r²SCAN, with faces that a learned potential relaxed and DFT didn't gives InMn3Pt12 (No. 229) an E_f (5 nm NP, from slabs relaxed by MLIP, not DFT) of -0.217 eV per atom.
DFT-r2SCAN predicts that a (110)-oriented L21 GaNi2Zr surface (remark: on (110), with the saddle 0.42 eV below the gas) has an activation barrier E_a for dissociative adsorption of NH3(g) calculated with the r2SCAN functional of 0.00 eV.
DFT-r2SCAN predicts that a (100)-oriented Cu2O7Sr4 surface (No. 14) has a specific surface energy of 0.66 J m⁻².
When AgAlO2 (Pna21) is measured, the optical gap is 2.8 eV (give or take 0.1, at an unstated temperature, by diffuse reflectance, on a powder). DFT-HSE06 predicts that AgAlO2 (No. 194) has a calculated minimum direct band gap of 4.08 eV and a calculated E_g^SOC of 2.87 eV.
DFT-PBEsol predicts that a (100)-oriented CaNbO3 surface (No. 62) has a specific surface energy of 1.38 J m⁻².
r²SCAN+rVV10 gives a neutral N monovacancy (VN) in BaBe2N2 (No. 140) (N-rich) a defect formation energy of 4.08 eV.
DFT-r2SCAN gives a (331)-oriented LiPt2 surface (No. 227) a workfunction of 4.55 eV.
DFT-r2SCAN gives AlRhTh (No. 189) a shear modulus of 44 GPa and a Young's modulus of 119 GPa.
r²SCAN+U predicts that V8O15 (P-1) has a compression modulus of 207 GPa.
DFT-r2SCAN predicts that Ni2P4Sr (No. 70) has a shear modulus of 56 GPa and a Young's modulus of 144 GPa.
r²SCAN+rVV10 predicts that CuKNa2O2 (No. 107) has a magnetic moment of 0.00 Bohr magnetons per atom.
DFT-r2SCAN gives CeMgN2 (No. 166) a compression modulus of 140 GPa.
r²SCAN+U (on a learned potential's structures, which DFT didn't relax again where its forces were small, with any size correction from that potential's own relaxations) predicts that B2MnO6Sn (No. 148) has an activation barrier for interstitial hydrogen migration in three dimensions of 1.001 eV.
DFT-HSE06 gives La2NTl (No. 63) a calculated E_gap of 0.00 eV.
r²SCAN, for its lowest face gives C5Ta2Zr4 (No. 12) a surface energy of 1.90 J m⁻² and an electron work function of 3.43 eV.
DFT-HSE06 predicts that BiO3Tl (No. 148) has a calculated minimum direct band gap of 2.18 eV.
DFT-r2SCAN gives a (10-14)-oriented F3LiPb surface (No. 161) a specific surface energy of 0.52 J m⁻².
r²SCANh predicts that Al35As18GaP18 (No. 6) has an atomic volume of 21.6 Å^3/atom.
DFT-r2SCAN predicts that Co2Fe8Si (No. 166) has a maximum on-site magnetic moment of 2.84 μB, a saturation magnetic polarisation J_s of 2.19 T, an abs((N_↑ − N_↓)/(N_↑ + N_↓)) at E_F of 33 % and an energetic preference for ferromagnetism over the lowest-lying alternative ordering of 49 meV per magnetic atom.
DFT-HSE06 gives NbO6SbTi (No. 2) a calculated E_gap of 3.44 eV.
r²SCAN+rVV10 predicts that a (210)-oriented F6PbU surface (No. 225) has a specific surface energy of 0.09 J m⁻².
As measured, GeHfTe4 (Cmc21) has a density of 7.35 g/cm³ (orthorhombic, 113 K, X-ray density). r²SCAN+rVV10 predicts that GeHfTe4 (No. 36) has a theoretical density of 7.11 g/cm³, an energy relative to competing phases of -14 meV/atom and an E_coh of 3.99 eV per atom.
DFT-HSE06 predicts that BiNaRb2Se4 (No. 121) has a calculated E_gap of 1.42 eV.
DFT-r2SCAN gives a (20-1)-oriented B3FeRh6 surface (No. 8) a specific surface energy of 2.19 J m⁻².